Calculated properties

When pyrochlore lanthanum zirconium oxide (pH: 7) is calculated with a Pourbaix diagram (r2SCAN, with tabulated energies of ions and oxides), the Pourbaix decomposition energy at pH 7 and 1.23 V is 0.11 eV/atom, the atomic fraction lost to dissolution or gas evolution at pH 7 and 1.23 V (excluding O and H) is 50 % and the Pilling–Bedworth ratio for the O-containing solids formed at pH 7 and 1.23 V is 0.4.
We ran r2SCAN+U on pyrochlore Y2V2O7 and found that its bulk elastic modulus is 211 GPa.
When Ba(OCN)I (Pnma) is calculated with diffusion Monte Carlo on cohesion (with LDA's fixed nodes, against r2SCAN), the diffusion Monte Carlo correction to the cohesive energy is 0.02 eV/atom.
When FeCo3Ge (Cmcm, no. 63) is calculated with r2SCAN, the bulk elastic modulus is 189 GPa.
When Fe9Co2 (C2/m, no. 12) is calculated with r2SCAN, the calculated bandgap is 0.00 eV.
We ran r2SCAN on the L12 TaIr3(110) surface (Pm-3m, no. 221) and found that its work function φ is 4.43 eV.
We ran r2SCAN on ilmenite cadmium metastannate and found that its elastic shear modulus is 49 GPa and its E is 134 GPa.
When Co2GeP (P21/c, no. 14) is calculated with r2SCAN, the bulk elastic modulus is 193 GPa.
When ZrAgZn (P63/mmc) is calculated with derived from VASP (r2SCAN) and from the RPA on the volume (on r2SCAN's orbitals), the decrease in size with the random phase approximation is 0.8 %.
We ran HSE06 with 50% exact exchange on LiAu7Al2 (I4/mmm) (share: 50) and found that its HSE06 bandgap (50% HF exchange) is 0.00 eV.
As measured, Li2SO4 (fcc, Fm-3m) has a bulk modulus of 19.7 GPa (single crystal, 920 K, calculated from measured elastic constants, Brillouin scattering). We ran r2SCAN on β-Li2SO4 (P21/c) and found that its bulk elastic modulus is 41 GPa.
We ran r2SCAN on Ba2CaB6O12 (R-3, no. 148) and found that its density ρ is 3.63 g/cc, its decomposition energy (negative if stable) is -4 meV atom⁻¹ and its cohesive energy is 6.60 eV/atom.
When the spinel AlV2O4(110) surface (Fd-3m, no. 227) is calculated with r2SCAN, the γ_surf is 1.90 J m⁻².
We ran r2SCAN on NdMgNi4H7 (F-43m) and found that its enthalpy of formation is -0.26 eV/atom.
Experimentally, (NH4)4(CO3)(HCO3)2·H2O (Fmm2) has a volume of 8.10 Å³/atom (diffraction). When (NH4)4(CO3)(HCO3)2·H2O (Fmm2) is calculated with r2SCAN+rVV10, the cell volume per atom is 7.7 Å3/atom.
We ran r2SCAN+DMFT at 600 K with a fixed double counting, paramagnetic on Ti6Ga2N (P4/mmm) and found that its gap in the paramagnetic DMFT spectral function is 0.0 eV, its effective mass enhancement from dynamical mean-field theory is 1.27, its γ_DMFT per f.u. is 30.0 mJ/(mol K²), its instantaneous local moment (DFT+DMFT) is 1.624 μB and its long-time local moment from DMFT is 0.27 μB.